Computed values

[DFT-PBEsol] trigonal Sn₃SeTe₂ in P3̄m1, biaxial ε∥ = -1.2%, (0001) plane: volume per atom = 29.1 A^3/atom
[PET-MAD-S 1.6 (machine-learned potential)] fcc titanium: longitudinal sound speed in the polycrystalline material = 5.019 km s⁻¹, polycrystalline shear wave velocity = 2.123 km s⁻¹, θD from the mean sound velocity = 274.0 K [experiment: Ti (P63/mmc): longitudinal speed of sound = 5.99 km/s (298 K), transverse speed of sound = 3.12 km/s (commercially pure), Debye temperature = 430 K (approximate value)]
[PET-MAD-S 1.6 (machine-learned potential)] tetragonal PdCu₂O₄ in I4₁/a: volume per atom = 10.3 A^3/atom
[DFT (LDA)] TiSi in Cmmm, +1.6% uniaxial strain along [001], other dimensions held: mean density of states in a window of roughly ±0.2 eV centred on EF = 0.548 states/eV per atom, strain energy = 2.972 meV atom⁻¹, tension-positive uniaxial stress = 4.233 GPa
[DFT (LDA)] 2H-tungsten diselenide, biaxial ε∥ = +1%, (0001) plane: wavenumber of the lowest-lying optical phonon at the Brillouin zone centre (negative if imaginary) = 24.26 cm-1, mean high-frequency relative permittivity = 12.98, long-wavelength index of refraction (isotropic average) = 3.603 [experiment: unstrained WSe2 (P63/mmc): refractive index = 4.5]
[DFT-HSE06] cubic ScAl₃N₄ in P4̄3m: calculated bandgap energy = 4.44 eV
[GFN1-xTB (tight binding)] CdZnGa4O8 in F-43m, +2.4% uniaxial strain along [110]: volume per atom = 12.0 A^3/atom
[DFT-PBE] tetragonal Hf₃ZrO₈ in I4̄2m, biaxial ε∥ = -1%, (001) plane: hole effective mass mh* harmonically averaged over directions = 1.250 m0, strain energy = 4.215 meV atom⁻¹, half-trace of the in-plane stress tensor (compression negative) = -5.731 GPa
[DFT-PBE] orthorhombic In₂GaAlSb₄ in Fmm2, biaxial ε∥ = +1.5%, (001) plane: volume per atom = 33.7 A^3/atom
[DFT (LDA)] monoclinic SiGe in Cm: minimum first-shell coordination distance d_min of Si = 2.331 Å, maximum first-shell bond length around silicon = 2.402 Å
[HSE03] monoclinic WMoS₂Se₂ in Cm: calculated min. direct gap = 1.736 eV [experiment: WMoS2Se2 (alloy, P63/mmc): optical gap = 1.74 eV (nanostructure, UV-Vis absorbance)]
[PBE+D3(BJ)] SiSSe in P3m1: calculated min. direct gap = 1.445 eV
[DFT (LDA)] orthorhombic Ta₃TiC₄ in Pmmm: volume per atom = 10.5 A^3/atom
[DFT-r2SCAN] Ta2NbW3 in Cmmm, -1% biaxial strain in the (001) plane: a = 3.193 Å, unit cell dimension b = 4.552 Å, lattice parameter c = 13.78 Å, theoretical density = 16.68 g/cm³, ⟨dNN⟩ = 2.780 Å, minimum first-shell coordination distance d_min of Ta = 2.780 Å
[DFT-r2SCAN] hexagonal MoVS₄ in P6̄m2 (remark: doubtful: it includes the strain energy of another functional's geometry): heat of formation = -0.99 eV atom⁻¹
[DFT-PBE] rhombohedral LuInO₃ in R3̄c: volume per atom = 14.3 A^3/atom